Simulation summary

formula; symmetry; case; theory; remark; result; measured
monoclinic ordered W0.5Mo0.5CrC; #6; -; DFT (LDA); -; V/N 10.8 Å³ per atom; -
tetragonal Ta4Fe5Ge (tantalum iron germanide); #123; fixed V4Fe5Ge cell; TPSS; -; "mean density of states in a window of roughly ±0.2 eV centred on EF 0.651 states/eV per atom; spin polarization near the Fermi level 65.54 %; largest atomic spin magnetic moment 1.061 μ_B"; -
La2PtCuAl4; Amm2; -; PBEsol+U+SOC; -; computed bandgap 0.00 eV; -
PtCu3Al6; P3m1; +1.2% biaxial strain in the (0001) plane; DFT (r2SCAN); -; "mean density of states in a window of roughly ±0.2 eV centred on EF 0.263 states/eV per atom; strain energy Es 3.563 meV/atom; direction-averaged in-plane stress σip (positive for tension) 3.159 GPa"; -
trigonal thallium(I) telluride; #164; +3% biaxial strain parallel to (0001); DFT-PBEsol; doubtful: it relaxed to a cell whose proportions differ from the given one's by over 8%; V/N 34.0 Å³ per atom; unstrained Tl2Te (C2/c): volume 32.68 Å³/atom (293 K, diffraction)
rhombohedral SrB2S4; #148; (0001)-plane biaxial strain: +3%, cell clamped out of plane; hybrid DFT (HSE06); doubtful; CBM effective mass 1.38 m_e; -
TaCo2Al3; P4/mmm; -; hybrid DFT (HSE06); -; computed bandgap 0.00 eV; -
Sc4ZrAg5; P4/mmm; -; r2SCAN+SOC; -; mean density of states in a window of roughly ±0.2 eV centred on EF 0.880 states/eV per atom; -
Ti4AlSiC2; P-6m2; -; LAK; -; mean density of states in a window of roughly ±0.2 eV centred on EF 0.377 states/eV per atom; -
monoclinic TiMo2S6 (titanium molybdenum sulfide); #8; -1% biaxial strain parallel to (100); r2SCAN+D3(BJ); -; "unit-cell edge length a 12.21 Å; cell length b 3.182 Å; c lattice constant 9.472 Å; density ρ 4.466 g/cm3; mean distance to the closest neighbouring atom 2.390 Å; minimum first-shell distance around Mo 2.375 Å"; -
orthorhombic LaCuAg3Si2 (lanthanum copper silver silicide); #38; -; PET-OMat-S (machine-learned potential); -; enthalpy of formation -0.31 eV atom⁻¹; -
gamma′-Ni3Al; Pm-3m; -; SevenNet-0 (machine-learned potential); -; "aggregate compressional wave velocity VP 5.928 km/s; polycrystalline transverse sound velocity 3.046 km/s; θD^el 453.3 K"; Debye temperature 462 K (from elastic constants, from measured elastic constants)
orthorhombic Ba3Ge2Si2; #71; at 3 GPa; r2SCAN-L; -; computed bandgap 0.00 eV; -
rhombohedral ordered HgS0.2Se0.2Te0.6; #160; +0.8% biaxial strain parallel to (0001); DFT-PBEsol; -; V/N 31.9 Å³ per atom; -
tetragonal Hf-Zr-Ag compound HfZrAg; #123; -; PET-MAD-S 1.6 (machine-learned potential); -; bulk elastic modulus 100 GPa; -
RaAgSF; P4/nmm; +3% uniaxial strain along [001]; WC; -; direction-averaged hole mass mh (harmonic mean) 0.671 m_e; -
hexagonal CsBrF2; #194; -; HSE06+BSE; -; "exciton binding energy (lowest direct state) 4.099 eV; excitation energy of the lowest-lying bright excitonic state 3.115 eV"; -
triclinic C6F8O4; #2; at 3 GPa; HSE06+D3(BJ); without LO-TO splitting; ω_max(Γ) 1876 cm⁻¹; -
monoclinic ordered Mg0.4Zn0.4Cd0.2Se0.8Te0.2; #8; ordered Cm structure with 47% unlike-atom pairs; hybrid DFT (HSE06); -; computed bandgap 1.57 eV; -
monoclinic ordered In0.8Al0.2As; #8; -1.5% biaxial strain parallel to (100); DFT-PBEsol; -; V/N 26.6 Å³ per atom; -
monoclinic Re-Au-Cu compound ReAu3Cu; #15; (100)-plane biaxial strain: -3%, cell clamped out of plane; MACE-MPA-0 (machine-learned potential); -; "strain energy Es 40.45 meV/atom; direction-averaged in-plane stress σip (positive for tension) -14.98 GPa"; -
tetragonal Hf-Sn compound Hf2Sn; #139; -; MN15-L; -; average vF 3.476 10⁵ m/s; -
cubic U-Au-Al compound UAu4Al; #216; -; MACE-MPA-0 (machine-learned potential); -; bulk elastic modulus 104 GPa; -
orthorhombic Sn3MgPbSe2Te3; #38; +0.5% biaxial strain parallel to (001); DFT (r2SCAN); -; "unit-cell edge length a 6.239 Å; cell length b 6.241 Å; c lattice constant 31.07 Å; density ρ 6.194 g/cm3; mean distance to the closest neighbouring atom 2.935 Å; minimum first-shell distance around Sn 2.809 Å"; -